DFT results

[GGA-PBEsol] rhombohedral Mg2GeSiO6 [R3], neutral Si_Mg center (site 2 of 2), 40-atom supercell, referenced to the pure elements: defect formation enthalpy ΔHf = 5.67 eV
[r²SCAN] InI [Cmcm]: formation energy per atom = -0.66 eV per atom [experimental value: formation enthalpy -27.8 kcal/mol (298 K)]
[LDA] monoclinic FeCo2Pt (010) surface [C2/m], 7.7 Å thick layer: net spin moment = 1.63 μ_B/atom
[r²SCAN] MoN [P63/mmc], (10-10) surface, 4.9 Å film: calculated E_gap = 0.00 eV [experimental value: bulk MoN (hexagonal, ordered, P63mc): band gap 0 eV (a metal, no gap)]
[LDA] monoclinic HfTiN2 (010) surface [C2/m], 7.7 Å thick layer: work function = 3.69 eV
[LDA] trigonal ScInAl2N4 (11-20) surface [P3m1], 5.0 Å thick layer: CBM depth below vacuum = 3.88 eV
[optB88-vdW] rhombohedral PbSnI6 [R3] (remark: doubtful: it includes the strain energy of another functional's geometry): formation energy per atom = -0.80 eV per atom
[GGA-PBEsol] MnP-type CrP [Pnma]: lattice constant a = 5.280 angstrom, cell parameter along the b axis = 3.016 angstrom, c = 5.889 angstrom, density = 5.875 g/cm^3, average nearest-neighbour interatomic distance = 2.283 angstrom, shortest interatomic distance d_min = 2.283 angstrom [experimental value: a = 5.36, b = 3.11, c = 6.02 Å (on the paper's own axes), density 5.49 g/cm³ (theoretical density)]